Computed values

Crystal, Symmetry, Case, Method, Remark, Result, measured
Ga₂N₆ScY₃, Cm, -, PBEsol, -, direction-averaged hole mass m_h (harmonic mean) 1.105 m0, -
AuGaMg, P-62m, +1% (11-20) biaxial strain, r2SCAN, -, a 7.399 Å; lattice parameter c 3.419 Å; mass per unit volume 9.024 g/cc; average nearest-neighbor distance 2.710 Å; minimum first-shell coordination distance d_min of Mg 2.797 Å; d_max from Mg to its first coordination shell 3.419 Å, "unstrained AuGaMg (P-62m): a = 7.368, c = 3.374 Å (296 K, diffraction)"
wurtzite BP, -, -, MACE-MPA-0 (machine-learned potential), -, Hill-averaged shear modulus G_H 101.7 GPa; Young's modulus E in the Hill approximation 247.4 GPa; C11 298.4 GPa; C12 93.79 GPa; C13 42.82 GPa; C33 354.8 GPa, "BP (F-43m): shear modulus 136 GPa, Young's modulus 362 GPa (polycrystal, nanoindentation)"
Li₄Mg₂PbSn, R-3m, -3% [0001] uniaxial strain, r2SCAN, -, density of states N(E) averaged over approximately E_F ± 0.2 eV 0.196 states/eV per atom; total energy per atom referenced to zero strain 5.884 meV per atom; uniaxial tensile stress (negative in compression) -3.385 GPa, -
MoNb₂S₈W, Cm, -, PBE+D3(BJ), -, V/N 17.7 Å3/atom, -
Si₅Sn₇, Cm, -, PBE, -, ΔE_f 0.14 eV per atom, -
GeO₆Si₂, C2, "biaxially strained by +2.4% in the (001) plane, cell otherwise fixed", PBEsol, -, calculated lowest direct band-gap energy E_dir 4.856 eV, -
Pt₂S₇SeSn₂, Cm, +3% [100] uniaxial strain, PBE+D3(BJ), -, direction-averaged hole mass m_h (harmonic mean) 0.661 m0; total energy per atom referenced to zero strain 1.125 meV per atom; uniaxial tensile stress (negative in compression) 0.603 GPa, -
CoCuNi, C2, -, AM05, -, V/N 10.6 Å3/atom, -
GaN₃Y₂, P3m1, -, CHGNet 0.3.0+D3(BJ) (machine-learned potential), -, V/N 16.1 Å3/atom, -
Mo₂ScV, P2/m, +1.5% (010) biaxial strain, LDA, -, density of states N(E) averaged over approximately E_F ± 0.2 eV 1.002 states/eV per atom; average v_F 3.779 10⁵ m/s, -
ordered PtGe₀.₃₇₅Si₀.₆₂₅, Pm, shear strain of +4.5% between the [010] and [100] directions, PBE, -, calculated VBM–CBM gap 0.00 eV, -
cubic SeZn, -, -, r2SCAN, -, calculated lowest direct band-gap energy E_dir 1.873 eV, band gap 2.67 eV (zincblende)
O₈SiTi₃, C2/m, using the Ge₃SiO₈ cell parameters, PBE, -, calculated lowest direct band-gap energy E_dir 1.646 eV, -
AlBi₂O₆Sc, P-6m2, -, PBEsol, -, electron band mass 0.29 m0, -
Sc3In2GaN6, C2/m, -, PBE, -, direction-averaged hole mass m_h (harmonic mean) 0.590 m0, -
CdIn₂Mg₂O₈Si, Cm, -0.8% (001) biaxial strain, PET-OMAD-S (machine-learned potential), -, total energy per atom referenced to zero strain 1.056 meV per atom; ⟨σ_∥⟩ (tension positive) -1.762 GPa, -
BiNbSe4, P-6m2, "-3.6% biaxial strain in the (0001) plane, other dimensions held", PBE+D3(BJ), -, density of states N(E) averaged over approximately E_F ± 0.2 eV 0.848 states/eV per atom; total energy per atom referenced to zero strain 25.26 meV per atom; ⟨σ_∥⟩ (tension positive) -4.703 GPa, -
CoMnSeTe, -, freestanding sheet, PBE, doubtful, work function 4.06 eV, -
Se₂Sn, -, "freestanding sheet, both in-plane lattice constants changed by -1.2%", HSE06@PBE, -, electron affinity χ 5.04 eV, -
NbNiSi, F-43m, -, PBE, -, ΔE_f -0.39 eV per atom, -
Al₈MoTi₃, Imm2, -, PBEsol, -, d_max from Al to its first coordination shell 2.884 Å, -
BiCuO₂, R-3m, -, MACE-MPA-0 (machine-learned potential), -, C11 89.19 GPa; C12 202.8 GPa; C13 76.52 GPa; C33 76.65 GPa; C44 -69.95 GPa, -
O₆Pb₂TiZr, Pmm2, -2.4% (010) biaxial strain, PBE, -, calculated VBM–CBM gap 2.38 eV, -
Hf₂MoN₄Nb, P-6m2, -, PET-OMAD-S (machine-learned potential), -, ΔE_f -1.35 eV per atom, -
CuO, P4₂/mmc, -, LDA, -, density of states N(E) averaged over approximately E_F ± 0.2 eV 0.540 states/eV per atom; average v_F 3.062 10⁵ m/s, -
CdNiPb₈, C222, -, PBEsol, -, mass per unit volume 10.94 g/cc; average nearest-neighbor distance 2.812 Å; a 6.808 Å; b 11.83 Å; lattice parameter c 6.891 Å; mean radius of the first coordination shell around the lead site 2.787 Å, -
AlGe₂O₆Ta, P4/mmm, -, PBE, doubtful, direction-averaged hole mass m_h (harmonic mean) 1.682 m0, -
Ge₂Si, Fm-3m, -, PET-OMat-S (machine-learned potential), -, ΔE_f 0.37 eV per atom, -
CNNbW, R3m, -, PBE, -, density of states N(E) averaged over approximately E_F ± 0.2 eV 0.363 states/eV per atom; average v_F 6.029 10⁵ m/s, -
CdZnTe2, P3m1, -0.5% biaxial strain in the (0001) plane, PET-MAD-S 1.6 (machine-learned potential), -, V/N 31.5 Å3/atom, -
monoclinic Ba₂BiO₆Ta, -, -, PBEsol, -, V/N 15.7 Å3/atom, -